Calculated properties

When NiO (R-3m) (-3% uniaxial strain along [1-100], other dimensions held) is calculated with HSE06 (remark: doubtful: the k-points may have missed a band edge, or a crossing of bands), the calculated energy gap is 4.61 eV. As measured, unstrained NiO (R-3m) has a band gap of 3.5 eV (4 K, optical reflectivity).